First-principles data

formula & symmetry & measured & theory & V/N [Å^3/atom] \\
\hline
cubic HfO$_{2}$ & - & volume = 11.15 Å³/atom (diffraction) & MACE-MPA-0+D3(BJ) (machine-learned potential) & 10.7 \\
Fe$_{3}$SbO$_{4}$F$_{3}$ & R32 & - & PBE+U & 21.6 \\